Task: estimate the PBEsol result for a neutral vacancy on the Na sublattice (6-fold site) in Na2SO4-III (supercell size: 28 atoms, reference: pure elements).
Answer: formation energy 4.8 eV

Q: What does r2SCAN give for a (001)-oriented wolframite-type ScNbO4 surface (P2/c) (10.1-Å-thick slab)?
A: The electron affinity is 3.5 eV.

Q: What does r2SCAN give for O substituting for P in GaAlPSb (R3m) (1 in 7) (remark: doubtful: it includes the strain energy of another functional's geometry)?
A: The substitution energy is -0.9 eV.

Task: estimate the rev-vdW-DF2 result for Sn3GeO8 (Cmmm).
Answer: calculated widest gap near the Fermi level 1.005 eV and calculated gap between filled and empty levels 1.005 eV

Q: What does HSE06 give for a (001)-oriented rock-salt SnSe surface (Fm-3m) (6.0-Å-thick slab)?
A: The electron affinity is 3.1 eV.
In the lab, SnSe (orthorhombic (GeS-type, Pnma)) shows an electron affinity of 4.03 eV ((100) face, photoemission plus optical absorption).

Q: What does PET-OMAD-S+D3(BJ) (machine-learned potential) give for Td-TaIrTe4?
A: The formation energy is -0.3 eV/atom.

Q: What does PBE give for the (110) surface of half-Heusler ScAuSn (F-43m) (16.1 Å film)?
A: The work function is 4.1 eV.

Q: What does PBEsol give for a nanosheet of Ge2 S1 Se1?
A: The ionization energy is 4.3 eV.

Q: What does PBE give for the (110) surface of InTe (Fm-3m) (20.0 Å film)?
A: The surface energy is 0.3 J/m2.

Q: What does HSE06@PBE give for a nanosheet of Bi2 Sb2 Se1 Te5 (Cm) (1L)?
A: The ionization energy is 5.3 eV.

Q: What does PBE give for a (100)-oriented Cu3 Li1 surface (I4/mmm) (3.6-Å-thick slab) (remark: doubtful)?
A: The density of states within about 0.2 eV of the Fermi level is 0.268 states/eV per atom.

Task: estimate the r2SCAN result for Cu2NF (P-4m2).
Answer: density of states within about 0.4 eV of the Fermi level 0.345 states/eV per atom

Q: What does MACE-MPA-0+D3(BJ) (machine-learned potential) give for Ga1 In2 S1 Se2 (Cm)?
A: The lowest optical phonon at the zone centre (negative if imaginary) is 46.72 cm⁻¹.

Q: What does PBE give for the (11-20) surface of B3N2P (P3m1) (5.5 Å film) (remark: doubtful: it includes the strain energy of another functional's geometry)?
A: The surface energy is -0.1 J/m2.

Q: What does r2SCAN give for Mo1 Na2 O4 (Fd-3m)?
A: The volume is 13 Å³/atom.
As measured, it has a volume of 13.50 Å³/atom (298 K, diffraction).

Q: What does r2SCAN give for a neutral vacancy on the Zr sublattice in C3 Hf2 N1 Zr2 (R-3m) (supercell size: 32 atoms, reference: pure elements)?
A: The formation energy is 8.9 eV.

Task: estimate the PBE result for a substitutional N impurity at the C site (next to 3 Nb and 1 Si) in C2 Nb1 Si1 (P63mc) (sublattice concentration 1/16) (remark: doubtful: it includes the strain energy of another functional's geometry).
Answer: substitution energy -1.8 eV

Task: estimate the PET-OMat-S (machine-learned potential) result for a (001)-oriented C3 Ti2 V1 surface (Immm) (18.0-Å-thick slab).
Answer: surface energy 3.2 J/m2

Task: estimate the PBEsol result for 3C-AlN.
Answer: shear modulus (Hill average) 119.7 GPa, Young's modulus (Hill average) 299.8 GPa, elastic constant C11 288.4 GPa, elastic constant C12 158.9 GPa, elastic constant C44 180.4 GPa and Poisson's ratio (Hill average) 0.253
As measured, AlN (P63mc) has a shear modulus of 126 GPa (ceramic, hot-pressed) and a Poisson's ratio of 0.24 (ceramic, substrate material). As measured, AlN (hexagonal, P63mc) has a Young's modulus of 345 GPa.

Q: What does LDA give for a (001)-oriented B1 ScN surface (15.8-Å-thick slab)?
A: The surface energy is 1.5 J/m2.

Q: What does PET-OMat-S+D3(BJ) (machine-learned potential) give for Li1 Sb1 Se2 (P21/m) (remark: doubtful)?
A: The volume is 23 Å³/atom.

Task: estimate the r2SCAN result for Lu3 O6 Y1 (Cm).
Answer: mean electron effective mass 0.45 m_e

Q: What does LDA give for a (11-20)-oriented B1 Li1 Se2 surface (P3m1) (7.0-Å-thick slab)?
A: The electron affinity is 3.7 eV.

Q: What does PBE give for Fe1 O3 Si1 (C2/c)?
A: The volume is 11 Å³/atom.
In the lab, Fe1 O3 Si1 (Pbca) shows a volume of 10.94 Å³/atom (diffraction).